First-principles data

[WC] R-phase bismuth ferrite, 6 GPa: magnetic moment = 0.00 μB per atom; vs measured: BiFeO3 (perovskite): saturation moment per atom 0.01 μB (in a saturating field, 5 K, weak ferromagnetism of canted antiferromagnet, epitaxial film, SQUID magnetometry)
[MS2] CuAl2-type chromium diantimonide in I4/mcm, no. 140, ferromagnetic (100) sheets with alternating magnetization: magnetic moment = 0.00 μB per atom; vs measured: CrSb2 (I4/mcm): saturation moment per atom 0.4 μB (saturation moment)